compound & space group & case & functional & remark & result & expt. \\
\hline
MgNiN & P4/mmm & - & DFT (r2SCAN) & - & V/N 11.5 Å³/atom & - \\
Ga₃PtHf₄ & Pmm2 & neutral Ga_Pt, 32 atoms per supercell, pure elements as reference & DFT (PBEsol) & - & E_f 1.04 eV & - \\
Sn₂NbS₄Se₂ & C2/m & - & rVV10 & - & mean density of states in a window of roughly ±0.4 eV centred on EF 0.360 states/eV per atom & - \\
RhHfAs & Pnma & Si_As, substitution level 1/8 & PET-OMat-S (machine-learned potential) & - & substitution energy E_sub -0.64 eV & - \\
(010) MgTe surface & Pmmn & t_film = 14.0 Å & HISS+SOC & - & computed lowest direct band-gap energy E_dir 3.392 eV & bulk MgTe (F-43m): band gap = 3.6 eV \\
MoNbS₄ & - & 2D slab, biaxially strained in-plane by +4% & rev-vdW-DF2 & - & work function 6.25 eV & - \\
OsRb₂F₆ & Fm3̄m & neutral Fᵢ, 36 atoms/cell & DFT (PBEsol) & - & mean density of states in a window of roughly ±0.4 eV centred on EF 0.431 states/eV per atom; spin polarisation of the electronic states near the Fermi level -88.80 %; net spin magnetization integrated over the cell 7 Bohr magnetons; maximum local spin moment 1.235 Bohr magnetons & - \\
AlTa₄C₃ MAX phase & - & Ge_C (site 1 of 2), Ge doping level: 4.17% & DFT (r2SCAN) & - & mean density of states in a window of roughly ±0.4 eV centred on EF 0.308 states/eV per atom & - \\
In₃Ti₂ & P4/m & Zr_Ti, substitution level 1/12 & hybrid DFT (HSE06) & - & substitution energy E_sub -0.53 eV & - \\
SnIn₃Cu₈ & P3m1 & - & DFT (r2SCAN) & - & mean density of states in a window of roughly ±0.4 eV centred on EF 0.253 states/eV per atom & - \\
Pt₃Se₄Te₂ & Cm & - & HISS+SOC & - & computed band gap 0.00 eV & - \\
Ga5NPAs3 & Cm & (010) surface, 3.8 Å film & DFT (PBEsol) & - & valence band maximum below the vacuum level 5.54 eV & - \\
Te₂As₂Se & - & Sb_Te in a sheet, substitution level 1/24 & DFT (r2SCAN) & doubtful: the cells may differ in a second way, such as a distortion that only some of them made, so their differences needn't come from the stated change & unit-cell parameter a 3.969 angstrom; geometric thickness (center to center of the outermost atoms) 7.143 angstrom; relative variation of the area per atom 0.230 % & - \\
SbTeCl & - & neutral Te_Cl in a sheet, 36 atoms per supercell, pure elements as reference & PET-OMat-S (machine-learned potential) & - & E_f 1.57 eV & - \\
InCu₄Ag & F4̄3m & neutral Cu_Ag, 24 atoms per supercell, pure elements as reference & rMS-RPBEl & doubtful: it includes the strain energy of another functional's geometry & E_f 0.29 eV & - \\
Sc4Pd2Al & R-3m & (0001) surface, 14.7 Å film & rev-vdW-DF2 & doubtful: it includes the strain energy of another functional's geometry & surface formation energy 1.06 J m⁻² & - \\
(112̄0) SnInTi₄C₂ surface & P6̄m2 & t_film = 4.7 Å & HSE12s & doubtful: it includes the strain energy of another functional's geometry & surface formation energy 2.31 J m⁻² & - \\
Al₅CoSc₃ & Amm2 & neutral Coᵢ, 36 atoms per supercell, pure elements as reference & r2SCAN+rVV10 & - & E_f 0.86 eV & - \\
CuPdHf & - & slab model of the (110) surface, about 7 Å thick, with cobalt in place of the outermost copper & DFT (r2SCAN) & - & mean density of states in a window of roughly ±0.2 eV centred on EF 0.688 states/eV per atom; spin polarisation of the electronic states near the Fermi level -37.04 %; maximum local spin moment 1.622 Bohr magnetons & - \\
(112̄0) Ga₃B₂NP₄ surface & R3m & t_film = 6.9 Å & r2SCAN+SOC & - & electron affinity 4.33 eV & - \\
Mg2PbS3 & P-3m1 & (11-20) surface, 5.7 Å film & WC & doubtful: it includes the strain energy of another functional's geometry & surface formation energy 0.97 J m⁻² & - \\
(010) ZnCdS₂ surface & Pna2₁ & t_film = 11.9 Å & HISS & - & computed lowest direct band-gap energy E_dir 3.545 eV & - \\
wurtzite-stannite ZnCu₂GeS₄ & - & Bi_S (site 1 of 3), substitution level 1/16 & DFT-LDA & doubtful: the moment doesn't fit the electron count, so bands are partly filled on this k-mesh & net spin magnetization integrated over the cell 0.834 Bohr magnetons; maximum local spin moment 0.369 Bohr magnetons & - \\
Ta₂ZrN₄ & Cmcm & neutral V_N (next to 2 Ta and 2 Zr), 42 atoms per supercell, pure elements as reference & DFT (r2SCAN) & - & E_f 3.12 eV & - \\
NbRu2NiAl2 & Amm2 & (010) surface, 8.4 Å film & DFT-LDA & - & work function 4.87 eV & - \\
(101) Ga₂Ni₂Sr surface & I4/mmm & t_film = 11.5 Å & N12 & - & work function 3.71 eV & - \\
MoWTe₄ & Cmm2 & 2D slab, N = 2 layers & DFT (r2SCAN) & - & valence band maximum below the vacuum level 4.94 eV & - \\
Sc4BBr3Cl2 & P-1 & S substituting for Br (site 1 of 2), 1 in 9 & DFT (PBEsol) & - & substitution energy E_sub 0.00 eV & - \\
(110) Ga₂SiSe surface & I4̄2d & t_film = 10.0 Å & hybrid DFT (HSE06) & - & electron affinity 4.07 eV & - \\
IrPt & P4/nmm & - & hybrid DFT (HSE06) & - & mean density of states in a window of roughly ±0.2 eV centred on EF 0.747 states/eV per atom; mean carrier speed at the Fermi energy 6.247 10⁵ m/s & - \\
VGeO4 & I41md & - & DFT-LDA & doubtful: it includes the strain energy of another functional's geometry & ΔE_mix vs. P42/mnm GeO₂ and P42/mnm VO₂ 48.78 meV atom⁻¹ & - \\
(112̄0) BiSn₂Zn surface & R3m & t_film = 4.4 Å & DFT (PBEsol) & doubtful & work function 4.24 eV & - \\